Crystal & Symmetry & System & experiment & Theory & Remark & Result \\
\hline
FeCoNi2 & Pmma & biaxial ε∥ = +1.6%, (001) plane & - & r²SCAN & - & density of states within about 0.2 eV of the Fermi level 0.582 states/eV per atom; spin polarisation near the Fermi level -57.07 %; largest spin moment on one atom 3.017 μB \\
CuInS2 & P63/mmc & - & CuInS2 (I-42d): electron mass = 0.16 m_e & GGA-PBE & - & electron effective mass 0.20 electron masses \\
YGa2AlN4 & Pm & - & - & GGA-PBEsol & - & volume 12.6 Å³ per atom \\
Li2Pt7Pd7 & C2 & biaxial ε∥ = +0.5%, (001) plane & - & GGA-PBEsol & - & volume 14.4 Å³ per atom \\
rocksalt SrO & Fm-3m & -1% strain applied along the [001] axis & unstrained SrO (Fm-3m): volume = 17.19 Å³/atom (298 K, diffraction) & SCAN & - & volume 17.1 Å³ per atom \\
K6ZnS4 & P63mc & - & - & GGA-PBE & doubtful & hole mass (harmonic mean over directions) 1.379 m_e \\
ordered Hg0.25Cd0.75S0.5Se0.5 & P3m1 & biaxial ε∥ = +3%, (0001) plane & - & Stillinger-Weber (force field) & - & volume 27.4 Å³ per atom \\
Ag5Cl3I2 & Immm & +3% biaxial strain in the (001) plane & - & GGA-PBE & - & theoretical band gap 0.92 eV \\
RuNi2AgAl4 & R-3m & +3.6% biaxial strain in (0001), no Poisson relaxation & - & GGA-PBE & - & mean distance to the nearest neighbour 2.538 Å; shortest distance from Al to its first shell of neighbours 2.490 Å; longest distance from Al to its first shell of neighbours 3.175 Å \\
Ga2AlP3 & Cm & - & - & GGA-PBEsol & - & theoretical band gap 1.46 eV \\
NaInS2 & Pna21 & - & NaInS2 (R-3m): volume = 20.76 Å³/atom (diffraction) & SevenNet-l3i5 (machine-learned potential) & - & volume 27.7 Å³ per atom \\
Ga2Al2P3As & Amm2 & - & - & GGA-PBEsol & - & electron effective mass 0.39 electron masses \\
sudburyite (PdSb) & P63/mmc & started as P63/mmc & band gap = 0 eV (B8_1, a metal, no gap) & LAK & - & theoretical band gap 0.00 eV \\
AlTe & - & isolated sheet & - & LDA (VWN) & - & theoretical smallest direct gap 1.788 eV \\
ordered ZnS0.2Se0.6Te0.2 & Imm2 & biaxial ε∥ = -1.6%, (001) plane & - & GGA-PBE & doubtful & mean electronic relative permittivity 7.455; long-wavelength refractive index (mean over directions) 2.730 \\
rutile NbO2 & - & 9 GPa & NbO2 (I41/a) at ambient pressure: volume = 11.68 Å³/atom (diffraction) & PET-OMat-S (machine-learned potential) & - & volume 11.8 Å³ per atom \\